First-principles data

CdHgZn2Sn4Sb8 (C2) by r²SCAN -> V/N 33.4 A^3/atom
BaRuPF (P4/nmm) by GGA-PBEsol -> V/N 19.1 A^3/atom
cesium tantalum bromide (Cs2TaBr6) (No. 164) by MS0 -> V/N 36.2 A^3/atom
intermetallic CoNi2Al4 (No. 166) by r2SCAN+rVV10 -> V/N 12.7 A^3/atom
barium manganese iron arsenide (BaMnFeAs2) (No. 119) by GGA-PBEsol (remark: doubtful) -> V/N 19.8 A^3/atom
hafnium zirconium aluminum carbide (Hf3Zr3Al2C2) (No. 8) by r²SCAN -> V/N 17.7 A^3/atom
silver gallium sulfide (AgGaS2) (No. 31) by r²SCAN -> V/N 21.8 A^3/atom [measured: AgGaS2 (I-42d): volume = 21.15 Å³/atom (diffraction)]
TaNbNi4Cu2 (Pmm2) by PET-OMat-S (machine-learned potential) -> V/N 12.7 A^3/atom
CdZn4Te5 (Cm) by r²SCAN -> V/N 29.8 A^3/atom
Sr4Ca3Au2 (C2/m) by AM05 -> V/N 37.4 A^3/atom
Ag4SiGeSe2Te4 (Cm) by r²SCAN -> V/N 28.9 A^3/atom
ZnCu2SiSe2Te2 (No. 42) by GGA-PBEsol -> V/N 23.4 A^3/atom
Fe3Co2Ni (P3m1) by MEAM (force field) (remark: not the ground state) -> V/N 11.4 A^3/atom
SnY4SbSeS (No. 10) by HSE -> V/N 26.2 A^3/atom
Zr2IrPtSi2 (Pmn21) by GGA-PBEsol -> V/N 15.9 A^3/atom
Sb4ScBi3Se6Te6 (Pm) by PET-OMAD-S+D3(BJ) (machine-learned potential) -> V/N 27.6 A^3/atom
intermetallic WRu2Ir (No. 63) by r²SCAN -> V/N 14.1 A^3/atom
hafnium molybdenum silicide (Hf2MoSi2) (No. 127) by PET-OMat-S (machine-learned potential) -> V/N 16.7 A^3/atom
Ag4Si2SeSTe4 (No. 8) by HSE -> V/N 27.8 A^3/atom
Bi3Ca4SbO14 (No. 12) by SOGGA11 -> V/N 14.5 A^3/atom
A-type La2O3 by GGA-PBEsol -> V/N 16.0 A^3/atom [measured: La2O3 (Ia-3): volume = 18.62 Å³/atom (diffraction)]
In4GaAsSb4 (R3m) by GGA-PBEsol -> V/N 32.1 A^3/atom
K2InGaTe4 (I-4) by r²SCAN -> V/N 38.6 A^3/atom
intermetallic TaMnCo2 (No. 225) by GGA-PBEsol -> V/N 12.7 A^3/atom
BiSc2SbO8 (No. 65) by GGA-PBEsol -> V/N 12.3 A^3/atom
strontium lanthanum tantalum oxide (Sr2LaTaO6) (No. 12) by MACE-MPA-0+D3(BJ) (machine-learned potential) -> V/N 15.3 A^3/atom
NaTlCl4 (I41/a) by r²SCAN -> V/N 26.6 A^3/atom
Zn3Cd3S2TeSe3 (No. 6) by PET-OMAD-S (machine-learned potential) -> V/N 24.9 A^3/atom
intermetallic AgRh3Ni3Pt2 (No. 8) by r²SCAN -> V/N 13.7 A^3/atom
lanthanum aluminum oxide (LaAlO3) (No. 74) by r²SCAN -> V/N 10.9 A^3/atom [measured: LaAlO3 (Pm-3m): volume = 11.11 Å³/atom (diffraction)]
CoSbO4 (No. 15) by r²SCAN -> V/N 12.2 A^3/atom
intermetallic Ta3Ir5 (No. 55) by SevenNet-0 (machine-learned potential) -> V/N 15.7 A^3/atom